Computed values

BaI2 [#189], I-site Te (Te_I) (11-fold site), 16.7% Te doping by PBE0 (remark: doubtful) -> calculated widest gap near the Fermi level 1.840 eV
1T-SnSe2, at a (0001) biaxial strain of -1% by HSE06@PBE -> calculated widest gap near the Fermi level 1.055 eV, calculated gap between filled and empty levels 1.055 eV [experiment: unstrained SnSe2 (P-3m1): band gap 1.03 eV]
B6P [#166], neutral native B interstitial (B_i), calculated in a cell of 28 atoms by AM05 -> calculated widest gap near the Fermi level 0.735 eV, calculated gap between filled and empty levels 0.000 eV [experiment: undoped B6P (R-3m): band gap 3.35 eV]
MnVSr3O8 [#160] by r2SCAN (remark: doubtful) -> calculated widest gap near the Fermi level 1.742 eV
ScAlO3 [R32], Ga substituting for Al, 1 in 8 by PBE0 -> calculated widest gap near the Fermi level 7.002 eV, calculated gap between filled and empty levels 7.002 eV
Al5PAs3Sb [#44], neutral vacancy on the As sublattice (V_As) (site 2 of 3), calculated in a cell of 30 atoms by HSE06 (remark: doubtful: the moment doesn't fit the electron count, so bands are partly filled on this k-mesh) -> calculated widest gap near the Fermi level 0.551 eV, calculated gap between filled and empty levels 0.000 eV, net spin moment of the cell 0.500 μB, largest spin moment on one atom 0.029 μB
AlGaIn2S6 [#146], neutral Al antisite on the In site (Al_In) (site 2 of 2), calculated in a cell of 30 atoms by PBE0@PBE (remark: doubtful) -> calculated widest gap near the Fermi level 2.698 eV, calculated gap between filled and empty levels 2.698 eV
AuKCl4 [#14] by PBEsol+D3(BJ) -> calculated widest gap near the Fermi level 2.436 eV, calculated gap between filled and empty levels 1.421 eV